DFT results

[DFT (PBE)] S₂Sn (Fd-3m), (001) plane strained biaxially by +1% (remark: without LO-TO splitting): maximum zone-center phonon frequency (no LO-TO splitting) = 302 cm^-1 [expt.: unstrained S2Sn (P-3m1): highest zone-centre phonon = 339 cm⁻¹ (single crystal, room-temperature far-infrared reflectivity)]
[DFT-LDA] WSSe, sheet: reciprocal of the direction-averaged inverse hole effective mass = 0.436 m0
[DFT-LDA] Ag₄Li₂Se₃ (P-3m1) (remark: doubtful): average DOS within approximately ±0.2 eV of the Fermi level = 0.153 states/eV per atom
[PET-OMat-S (machine-learned potential)] CdSSeZn (P3m1), (0001) plane strained biaxially by +1%: volume = 25.2 A^3/atom
[DFT (PBE)] Al₂Ba₃O₈Ti (Cm) (remark: doubtful): conduction-band effective mass = 3.81 m0
[MACE-MPA-0 (machine-learned potential)] HfO₄Ti (P2₁/m): ΔEf = -3.40 eV atom⁻¹ [expt.: HfO4Ti (orthorhombic alpha-PbO2 type, disordered, Pbcn): formation enthalpy = -2034 kJ/mol (powder, 298 K, oxide-melt solution calorimetry with tabulated oxide enthalpies)]
[r2SCAN meta-GGA] MoTe₄W, sheet: cell length a = 3.499 Å, unit cell dimension b = 6.322 Å, avg. NN distance rNN = 2.743 Å, thickness between the outermost atoms = 4.123 Å
[DFT (PBEsol)] CrO₂Pt (C2/m), ε_[001] = +2.4%, uniaxial: cell length a = 4.805 Å, unit cell dimension b = 2.885 Å, cell length c = 6.454 Å, theoretical density = 10.73 g/cm3, avg. NN distance rNN = 1.977 Å, smallest first-neighbour distance of platinum = 2.029 Å
[DFT (PBE)] AlGaInSb₃ (Imm2): ΔEf = -0.14 eV atom⁻¹
[DFT (PBEsol)] Sn2SbNbO6 (Pmm2): average DOS within approximately ±0.2 eV of the Fermi level = 0.242 states/eV per atom
[DFT (PBE)] In₂N₃Y (Immm), (001) plane strained biaxially by +0.8%: largest N–ligand distance in the first coordination shell = 2.443 Å, lattice strain perpendicular to the (001) planes = -0.432 %
[PBE+U] NaFeTaO4 (P4322): ΔEf = -2.58 eV atom⁻¹
[DFT (PBEsol)] MgSe₂Zn (P4/mmm) (remark: doubtful): average DOS within approximately ±0.2 eV of the Fermi level = 0.107 states/eV per atom
[DFT (PBE)] AgIn (P-6m2), -1% biaxial strain in the (11-20) plane: calculated band-gap energy = 0.00 eV
[PBE+D3(BJ)] orthorhombic SiS2 (Ibam), at 4 GPa: lowest Γ-point phonon frequency excluding acoustic modes (imaginary reported as negative) = 131.0 cm^-1, direction-averaged optical dielectric constant = 5.333, polarization-averaged long-wavelength refractive index = 2.309
[SevenNet-0 (machine-learned potential)] wurtzite AlN (P6₃mc), ε_[0001] = -1.2%, uniaxial: volume = 10.6 A^3/atom [expt.: unstrained AlN (P63mc): volume = 10.43 Å³/atom (diffraction)]